Task: estimate the PW91 result for PbSi9 in C2 (remark: doubtful: it includes the strain energy of another functional's geometry).
Answer: E_f 0.41 eV/atom

Task: estimate the MACE-MPA-0 (machine-learned potential) result for MnFePtPd in #99 (remark: not the ground state).
Answer: lowest zone-center optical phonon frequency (negative if imaginary) 106.0 cm⁻¹

Task: estimate the PBE result for TiSiO₄ in #65 (uniaxial strain ε = -0.75% along [100]).
Answer: largest Ti–ligand distance in the first coordination shell 2.016 angstrom and ⟨ε_⊥⟩ 0.127 %

Task: estimate the MACE-MPA-0 (machine-learned potential) result for ordered SrAl₀.₂₅Ga₀.₇₅SiH in #156.
Answer: E_f -0.46 eV/atom

Task: estimate the PBE result for Na₂CoSnO₄ in #12 (biaxial ε_∥ = -2%, (001) plane).
Answer: volume per atom 11.5 Å^3/atom

Task: estimate the GFN1-xTB (tight binding) result for cubic TiC (biaxial ε_∥ = +1%, (111) plane).
Answer: lowest zone-center optical phonon frequency (negative if imaginary) 361.4 cm⁻¹

In the lab, AlCu (C2/m) shows a volume of 14.03 Å³/atom (diffraction).
Task: estimate the SevenNet-0 (machine-learned potential) result for AlCu in #221 (P4/mmm starting geometry).
Answer: volume per atom 13.3 Å^3/atom

Task: estimate the r2SCAN result for Ti2Ru3RhAl2 in P4/mmm (+1% biaxial strain in the (001) plane).
Answer: density of electronic states g(E) within roughly 0.2 eV on either side of the Fermi level 0.322 states/eV per atom, E_strain 3.404 meV atom⁻¹ and average in-plane stress (tensile positive) 4.347 GPa

Q: What does PBE give for HfPdSi in #62 (at a pressure of 10 GPa)?
A: The largest Pd–ligand distance in the first coordination shell is 3.073 angstrom and the relative change in volume ΔV/V_0 is -5.158 %.

Experimentally, unstrained NaTl (Fd-3m) has a volume of 26.19 Å³/atom (diffraction).
Q: What does PET-MAD-S 1.6 (machine-learned potential) give for NaTl in Fd-3m (+2% biaxial strain in the (110) plane)?
A: The volume per atom is 27.0 Å^3/atom.

Task: estimate the PBE+U result for Gd₃YV₄O₁₆ in #21.
Answer: maximum local spin moment 6.840 μ_B

Task: estimate the PET-OMAD-S (machine-learned potential) result for TaMo₄CN₄ in #187.
Answer: volume per atom 10.1 Å^3/atom

Task: estimate the PBE result for Ti₃TaNb₂C₆ in #10 ([100], [001] shear strain component = +1.5%).
Answer: theoretical band gap 0.00 eV

Task: estimate the PBE result for Ba₃ZrSn₂O₉ in #164.
Answer: E_f -2.56 eV/atom

Task: estimate the r2SCAN result for ordered Ga₀.₂₅Al₀.₇₅N in #115 (at a pressure of 15 GPa).
Answer: volume per atom 10.0 Å^3/atom

Q: What does PET-MAD-S 1.6+D3(BJ) (machine-learned potential) give for ordered In₀.₇₅Ga₀.₂₅Se in #156?
A: The Voigt–Reuss–Hill shear modulus is 16.21 GPa, the aggregate Young's modulus Y (VRH) is 41.17 GPa, the c11 is 72.96 GPa, the c12 is 22.83 GPa, the c13 is 11.29 GPa and the c33 is 43.76 GPa.